Cu2NiSn (space group P4/mmm), -3% uniaxial strain along [110] | HSE06 hybrid DFT (remark: doubtful) | E_strain: 8.059 meV/atom
Cd4IrAuIn2 (space group P-6m2) | PET-MAD-S 1.6 (machine-learned potential) | elastic constant C44: 19.45 GPa | Hill-averaged Poisson ratio: 0.373 | polycrystalline longitudinal sound velocity: 3.385 km s⁻¹ | shear sound speed (polycrystalline): 1.525 km s⁻¹ | Debye temperature from elastic wave velocities: 186.8 K
CaCoSb2 (space group P4/nmm), at 6 GPa | DFT (PBEsol) | lattice parameter along the a axis: 4.178 Å | unit-cell parameter c: 9.356 Å | volumetric mass density: 6.964 g/cm³ | average distance from each atom to its closest neighbor: 2.751 Å | shortest Sb nearest-neighbour distance: 2.480 Å | longest Sb bond length in the first coordination shell: 3.185 Å
Fe3Cu4 (space group R3) | r2SCAN meta-GGA | D(E) averaged from about 0.2 eV below to about 0.2 eV above E_F: 0.619 states/eV per atom | spin polarization near the Fermi level: -52.71 % | maximum site-projected spin moment: 2.933 Bohr magnetons
A15 V3Si (space group Pm-3n), -1.5% uniaxial strain along [111] | PET-OMAD-S (machine-learned potential) | cell volume per atom: 12.4 Å3/atom; vs experiment: unstrained V3Si (Pm-3n): volume 13.15 Å³/atom (diffraction)
RbCsSc2S4 (space group P-6m2) | HSE06 hybrid DFT | calculated bandgap energy: 2.76 eV
Y2LuHf3Ir6 (space group Immm) | MACE-MPA-0 (machine-learned potential) | cell volume per atom: 18.8 Å3/atom
Pb2Se3 (space group R-3c) | r2SCAN+rVV10 | cell volume per atom: 30.4 Å3/atom
C2HgN2O2 (space group Cmce) | CAM-B3LYP | calculated E_g (direct): 8.023 eV; vs experiment: optical gap 4.4 eV (optical measurement)
Ni3Ir2Co5 (space group P3m1), on the lattice of Ru3Ir2Co5 | DFT (PBEsol) | D(E) averaged from about 0.2 eV below to about 0.2 eV above E_F: 1.327 states/eV per atom | spin polarization near the Fermi level: -36.75 % | maximum site-projected spin moment: 1.767 Bohr magnetons
V5RuGe2 (space group P-4m2) | v2-sregTM | D(E) averaged from about 0.2 eV below to about 0.2 eV above E_F: 0.543 states/eV per atom
SrLa2PbO6 (space group R-3) | HSE06 hybrid DFT | cell volume per atom: 16.6 Å3/atom
Ti2Se3 (space group R-3m), +2% uniaxial strain along [11-20] | HISS | calculated bandgap energy: 0.00 eV
Hf8Pt (space group I4/mmm) | SevenNet-l3i5 (machine-learned potential) | formation energy: -0.19 eV per atom
K2MoOCl5 (space group I4mm), -3% uniaxial strain along [100], other dimensions held | PBEsol+DMFT | maximum PM-phase persistent d-shell moment: 0.927 Bohr magnetons | highest instantaneous on-site magnetic moment of the d electrons: 1.738 Bohr magnetons
CoRuSb2 (space group P21/m) | DFT (PBEsol) | D(E) averaged from about 0.2 eV below to about 0.2 eV above E_F: 0.429 states/eV per atom
Lu4SnTe4 (space group C2/m) | PET-OMAD-S (machine-learned potential) (remark: without LO-TO splitting) | highest Γ-point phonon frequency: 149 cm-1
HgAg5Zn2 (space group I4/mmm) | r2SCAN-L (remark: doubtful: the k-mesh, or the interpolation on it, may be too coarse) | D(E) averaged from about 0.2 eV below to about 0.2 eV above E_F: 0.287 states/eV per atom
Tl2Al3P3S3 (space group Pmm2) | N12-SX | calculated E_g (direct): 1.743 eV
AmI2 (space group P21/c) | r2SCAN meta-GGA (remark: doubtful; without LO-TO splitting) | highest Γ-point phonon frequency: 109 cm-1
FePd8 (space group I4/mmm) | SevenNet-l3i5 (machine-learned potential) | cell volume per atom: 14.9 Å3/atom
Nb4Ni3Rh (space group Pmmm) | HSE06 hybrid DFT | formation energy: -0.20 eV per atom
AgAlGeS4 (space group I-4) | PET-OMAD-S+D3(BJ) (machine-learned potential) | bulk modulus: 45 GPa
Sn3Si6C (space group Imm2) | PET-OMAD-S (machine-learned potential) | lowest q = 0 optical phonon frequency ν_opt (minus sign if imaginary): 49.46 cm-1